Calculations on Si4GeC3 (P-43m) with DFT-PBE yield a density of 3.567 g/cm³, a mean distance to the nearest neighbour of 2.005 Å, a lattice constant a of 4.686 Å, a mean distance from Ge to its 4 nearest neighbours of 2.213 Å and a mean distance from C to its 4 nearest neighbours of 1.975 Å.

With MACE-MPA-0 (machine-learned potential), we obtain for the (100) surface of NaCuSe (P4/nmm) (6.0 Å film) a surface energy of 0.4 J/m².

With SevenNet-0+D3(BJ) (machine-learned potential), we obtain for Na2H8AsPO10 (No. 6) a bulk modulus of 36 GPa.

With DFT (LDA), we obtain for ordered Cd0.25Hg0.125Zn0.625S (No. 6) an electron effective mass of 0.14 electron masses.

Calculations on Fe5NiC2 (No. 5) with PET-OMat-S (machine-learned potential) yield a volume of 10 Å³ per atom.

Calculations on the (11-20) surface plane of ZnZrO3 (No. 161) (thickness t = 7.9 Å) with DFT-PBEsol yield an ionization energy of 6.5 eV.

Experimentally, VTe2 (P-3m1) has a work function of 4.7 eV (film, 1 layer, (001) face, 300 K, synchrotron photoemission). With DFT-PBE, we obtain for a sheet of 1T-VTe2 (P-3m1) (1 layer) a work function of 4.5 eV.

With DFT (LDA), we obtain for phosphorus replacing carbon (site 1 of 2) in 4H-SiC (-1.6% biaxial strain in the (0001) plane, 1/16 doping) (remark: doubtful: it includes the strain energy of another functional's geometry) a substitution energy of 3.2 eV.

Calculations on the (11-20) surface plane of TlBiSe2 (No. 166) (thickness t = 8.6 Å) with HSE03 yield a calculated band gap of 1.6 eV.

Calculations on CaFeCoAs2 (I-4m2) with MACE-MPA-0 (machine-learned potential) (remark: doubtful: it relaxed to a cell whose proportions differ from the given one's by over 8%; without LO-TO splitting) yield a highest zone-center phonon of 272 cm⁻¹.

With DFT-PBEsol, we obtain for a neutral missing chlorine atom in vacancy-ordered double perovskite Cs2SnCl6 (relative to the pure elements, supercell of 36 atoms) (remark: doubtful: it includes the strain energy of another functional's geometry) a formation energy of 2.2 eV.

Calculations on an atomically thin sheet of SnBiSbTe4 (No. 160) (1 layer thick) with MS2 (remark: doubtful) yield an ionization energy of 5.0 eV.

Calculations on the (110) surface of HfWCo (Fmmm) (8.5 Å film) with DFT-PBEsol yield a calculated band gap of 0.0 eV.

With DFT-r2SCAN, we obtain for ordered InP0.2As0.8 (No. 8) a lattice constant a of 7.431 Å, a lattice constant b of 4.290 Å and a lattice constant c of 17.69 Å.

Calculations on the (0 1 0) surface plane of ordered In0.75Ga0.25N (No. 8) (thickness t = 3.4 Å) with PBEsol+D3(BJ) yield an ionization energy of 5.4 eV.

With DFT (LDA), we obtain for the (010) surface of GaAlSb2 (Cm) (8.4 Å film) a density of states within about 0.2 eV of the Fermi level of 0.443 states/eV per atom.